Pt9Ga3B4 (P-62c): theory against experiment

Volume. In the lab it is 13.21 Å³/atom (diffraction). Calculations give 13.49 Å³/atom with r²SCAN.